{"compound": "LiAlTe2", "space_group": "I-42d", "method": "MGGAC", "calculated band-gap energy [eV]": 3.28}
{"compound": "chalcopyrite MgSiAs2", "space_group": "I-42d", "method": "GGA-PBEsol", "calculated band-gap energy [eV]": 1.06, "experimental value": "optical gap = 1.83 eV (at an unstated temperature)"}